Calculations on Br substituting for F (site 1 of 3) in SrMnF5 (space group C2/c) (1 in 20) with HISS (remark: not the ground state; doubtful) yield a calculated widest gap in the density of states around EF of 3.896 eV.
With optPBE-vdW, we obtain for Ti3SiO8 (space group P2/m) a calculated widest gap in the density of states around EF of 1.534 eV and a calculated gap between the highest occupied and lowest unoccupied levels of 1.534 eV.
With HSE06, we obtain for Cu2HgSiSTe3 (space group Cm) a calculated widest gap in the density of states around EF of 0.897 eV and a calculated gap between the highest occupied and lowest unoccupied levels of 0.897 eV.
Calculations on a neutral Ag-on-Se antisite (4-fold site) in Ba2Ag2Se3 (space group P-1) (28-atom cell) with HSE06 yield a calculated widest gap in the density of states around EF of 1.167 eV, a calculated gap between the highest occupied and lowest unoccupied levels of 0.463 eV, a net spin magnetic moment per cell of 1 μ_B and a largest local spin magnetic moment μ_spin of 0.075 μ_B.
Calculations on Sb_Si in silica (space group P6322) (1/12 substitution) with HSE06 yield a calculated widest gap in the density of states around EF of 3.052 eV, a calculated gap between the highest occupied and lowest unoccupied levels of 1.806 eV, a net spin magnetic moment per cell of 1 μ_B and a largest local spin magnetic moment μ_spin of 0.389 μ_B. In the lab, undoped SiO2 (quartz, P3121) shows a band gap of 9.0 eV (approximate).
With HSE06, we obtain for neutral Vac_Bi in rhombohedral TaBiBa2O6 (40 atoms/cell) a calculated widest gap in the density of states around EF of 3.058 eV and a calculated gap between the highest occupied and lowest unoccupied levels of 0.000 eV. When TaBiBa2O6 (R-3) is measured, the band gap is 3.2 eV (film, 40 nm, optical absorption).
With DD-RSH-CAM, we obtain for Au_Cu in CuAsO4 (space group I-4) (1/4 substitution) (remark: doubtful) a calculated widest gap in the density of states around EF of 3.483 eV.
With vdW-DF-cx, we obtain for Sb_Si in TiZnSiO5 (space group Cc) (1/4 substitution) a calculated widest gap in the density of states around EF of 1.706 eV and a calculated gap between the highest occupied and lowest unoccupied levels of 0.321 eV.
With HSE06, we obtain for β-NiUO4 a calculated widest gap in the density of states around EF of 2.908 eV, a calculated gap between the highest occupied and lowest unoccupied levels of 2.908 eV and a largest local spin magnetic moment μ_spin of 1.707 μ_B.
With DD-RSH-CAM, we obtain for MgZn5S5Te (space group P3m1) a calculated widest gap in the density of states around EF of 1.748 eV and a calculated gap between the highest occupied and lowest unoccupied levels of 1.748 eV.
With HSE06, we obtain for Hf_V (site 1 of 2) in V2Nb2SrO11 (space group Cm) (1/4 substitution) a calculated widest gap in the density of states around EF of 2.520 eV, a calculated gap between the highest occupied and lowest unoccupied levels of 2.520 eV and a net spin magnetic moment per cell of 1 μ_B. As measured, undoped V2Nb2SrO11 (Cm) has a band gap of 2.01 eV (powder, UV-vis diffuse reflectance).
With HSE06, we obtain for CuCeCsS3 (space group Cmcm) a calculated widest gap in the density of states around EF of 1.904 eV and a calculated gap between the highest occupied and lowest unoccupied levels of 1.904 eV.
With revTPSS, we obtain for neutral Vac_Sr (site 2 of 2) in SnTi2Sr3O9 (space group P-3m1) (30 atoms/cell) (remark: doubtful: the moment doesn't fit the electron count, so bands are partly filled on this k-mesh) a calculated widest gap in the density of states around EF of 2.546 eV and a calculated gap between the highest occupied and lowest unoccupied levels of 0.000 eV.
Calculations on Mo_Cd in chalcopyrite cadmium silicon arsenide (x_Mo = 10%) with HSE06 yield a calculated widest gap in the density of states around EF of 1.146 eV and a calculated gap between the highest occupied and lowest unoccupied levels of 1.146 eV. Experimentally, undoped CdSiAs2 (chalcopyrite, I-42d) has a band gap of 1.55 eV (298 K, direct).
With RS-DDH, we obtain for AlScLu2O6 (space group R3) a calculated widest gap in the density of states around EF of 6.712 eV and a calculated gap between the highest occupied and lowest unoccupied levels of 6.712 eV.
Calculations on a neutral Al-on-Ga antisite (site 3 of 3) in InGa3Al3Sb7 (space group Imm2) (28-atom cell) with SOGGA11-X yield a calculated widest gap in the density of states around EF of 2.560 eV and a calculated gap between the highest occupied and lowest unoccupied levels of 2.560 eV.